PBE gives hexagonal ZnS (remark: without LO-TO splitting) a highest-frequency Γ mode without LO–TO splitting of 321 cm⁻¹. Measurements on ZnS (F-43m) find a highest zone-centre phonon of 277.5 cm⁻¹ (16 K, Raman scattering). LAK predicts that TiSiO4 (F-43m) has an enthalpy of formation of -3.14 eV per atom.